Simulation summary

compound, symmetry, case, functional, remark, calculated VBM–CBM gap [eV], expt.
NaLi2V3O6, Cm, -, Hartree-Fock, "doubtful: the cells may be in different spin or electronic states, so their differences needn't come from the stated change", 10.47, -
cubic HfRuAl2, F-43m, -, QSGW, -, 0.25, -
hexagonal Zr2N2Te, P6_3/mmc, "biaxially strained by +2% in the (0001) plane, cell otherwise fixed", DFT-HSE06, -, 0.00, -
monoclinic MoTlOCl4, C2, -, PBEsol+DMFT, -, 0.54, -
orthorhombic ordered HgS0.75Se0.25, Pmn2_1, -, M06-2X, -, 2.77, -
In5Ga2As3Bi4, R3m, -, DFT-HSE06, -, 0.00, -
trigonal Cd3Zn3SeTe5, P3m1, "+3% strain along [0001], no Poisson relaxation", DFT-HSE06, -, 1.04, -
monoclinic SrAl2O4, C2, -, DFT-r2SCAN, -, 4.87, SrAl2O4 (P21): optical gap = 6.5 eV (onset of fundamental absorption in VUV spectra)
monoclinic Hg2MgZn3S6, Cm, sheared by +6.75% between the [001] and [010] axes, r2SCAN+D3(BJ), -, 1.18, -
monoclinic ordered ZrS0.5SeTe0.5, Pm, -, BEEF-vdW, -, 0.00, -
rhombohedral TaV2MoS6, R3, under 5 GPa pressure, DFT-HSE06, -, 0.00, -
SrGa2Ge2, P-3m1, -, DFT-PBEsol, -, 0.00, -